DFT results

Calculations on YCd₅ in Cmmm with vdW-DF2 (remark: doubtful: it includes the strain energy of another functional's geometry) yield a formation enthalpy of -0.09 eV/atom. Calculations on RhZnTi₄ in P4/nmm (2 + 2 superlattice) with DFT-PBEsol yield a formation enthalpy of -0.40 eV/atom. With DFT (LDA), we obtain for ZnCo₄Fe₂Si in P4/nmm (2 + 2 superlattice) a mean atomic volume of 10.5 Å3/atom. With DFT-r2SCAN, we obtain for Mg4Ag6InHg in P21/m (2 + 2 superlattice) an average nearest-neighbor distance around In (CN = 8) of 2.901 Å and an average nearest-neighbor distance around Hg (CN = 8) of 2.917 Å. Calculations on Ag₄Si₂TeSSe₄ in Cm (1 + 1 superlattice) with LAK yield a lowest photon energy hν with α ≥ 10 μm⁻¹ of 2.368 eV, a R at 589 nm of 26.49 %, a refractive index at 589 nm of 3.108, an absorption index k at 589 nm of 0.190, a refractive index at 193 nm of 2.056 and an absorption index k at 193 nm of 1.549. Calculations on ZrCo₂SiGe in Cmme (2 + 2 superlattice) with MACE-MPA-0 (machine-learned potential) yield a formation enthalpy of -0.65 eV/atom. With SevenNet-0 (machine-learned potential), we obtain for VCrW6 in Pmmm (1 + 1 superlattice) a Hill shear modulus of 38.32 GPa, a Hill-averaged Young's modulus of 110.1 GPa, a VRH Poisson's ratio of 0.437, a longitudinal sound velocity vl (polycrystalline) of 4.590 km s⁻¹, a transverse acoustic velocity vT in polycrystalline form of 1.536 km s⁻¹ and an elastic Debye temperature θD of 209.1 K. Calculations on Sr₄CaCdN₂Bi₂ in P4/mmm (1 + 1 superlattice) with PET-MAD-S 1.6 (machine-learned potential) yield a Hill shear modulus of 37.74 GPa, a Hill-averaged Young's modulus of 90.28 GPa, an elastic constant C11 of 98.45 GPa, an elastic constant C12 of 14.41 GPa, an elastic constant C13 of 29.39 GPa and an elastic constant C33 of 104.4 GPa. With DFT-PBEsol, we obtain for AgTa₃ in P4/mmm a formation enthalpy of 0.19 eV/atom. Calculations on AgCuCe₂O₂S₂ in P4̄m2 (1 + 1 superlattice) with DFT-r2SCAN yield a calculated bandgap energy of 0.00 eV. In experiments on ZrB2 (P6/mmm), the shear modulus is 221 GPa, the Young's modulus is 450 GPa (ceramic), the C11 is 567.8 GPa (single crystal, 300 K), the C12 is 57 GPa (hexagonal), the C13 is 121 GPa (hexagonal) and the C33 is 436 GPa (hexagonal). With PET-OMat-S (machine-learned potential), we obtain for AlB2-type ZrB2 in P6/mmm a Hill shear modulus of 223.4 GPa, a Hill-averaged Young's modulus of 504.3 GPa, an elastic constant C11 of 529.5 GPa, an elastic constant C12 of 38.11 GPa, an elastic constant C13 of 123.9 GPa and an elastic constant C33 of 408.8 GPa. With DFT-HSE06, we obtain for VWO4 in Pmn21 (2 + 2 superlattice) a calculated bandgap energy of 0.00 eV. With DFT-r2SCAN, we obtain for Al₄Au₃SrBaAs in P4̄m2 (2 + 2 superlattice) a theoretical density of 7.527 g/cc, a mean nearest-neighbour distance of 2.781 Å, an a of 4.596 Å, a lattice constant c of 20.86 Å, an average nearest-neighbor distance around Ba (CN = 18) of 3.565 Å and an average nearest-neighbor distance around Sr (CN = 18) of 3.507 Å. With PET-OMat-S (machine-learned potential), we obtain for Pt₂B in P6₃/mmc a formation enthalpy of -0.19 eV/atom. With PBEsol+SOC, we obtain for CoSmGe in P4/nmm a net spin moment of 2.00 Bohr magnetons per atom. With DFT (LDA), we obtain for Al₂Pt₂Rh in Cmmm a N(E) within ~0.4 eV of EF of 0.275 states/eV per atom. With DFT-PBEsol, we obtain for AuLa₂LiO₂Te₂ in P4̄m2 an a of 4.195 Å, a lattice constant c of 9.491 Å, a theoretical density of 7.645 g/cc, a mean nearest-neighbour distance of 2.583 Å and an average nearest-neighbor distance around Te (CN = 4) of 2.773 Å. Calculations on TiTaSi in P4/nbm (2 + 2 superlattice) with DFT-PBEsol yield a N(E) within ~0.4 eV of EF of 0.588 states/eV per atom. With DFT-PBEsol, we obtain for Ga₃Al₃Cu₄Sc₂ in P6/mmm (1 + 1 superlattice) a formation enthalpy of -0.32 eV/atom. Calculations on WLi₂S₃ in R3̄c with DFT-r2SCAN yield a formation enthalpy of -0.95 eV/atom. Calculations on SrGeO3 in Pm-3m with DFT-r2SCAN yield a R at 589 nm of 13.26 %, a refractive index at 589 nm of 2.128, an absorption index k at 589 nm of 0.172, a refractive index at 193 nm of 2.260 and an absorption index k at 193 nm of 0.199. Calculations on ZnHg₅SeSTe₄ in P3m1 (1 + 1 superlattice) with SevenNet-0 (machine-learned potential) yield a bulk elastic modulus of 36 GPa. With DFT-r2SCAN, we obtain for RhIr₂Co₂ in P4/n (2 + 2 superlattice) a mean atomic volume of 13.0 Å3/atom. With AM05, we obtain for TaSbRh₆ in P4/mmm (1 + 1 superlattice) (remark: doubtful: it includes the strain energy of another functional's geometry) a formation enthalpy of -0.46 eV/atom.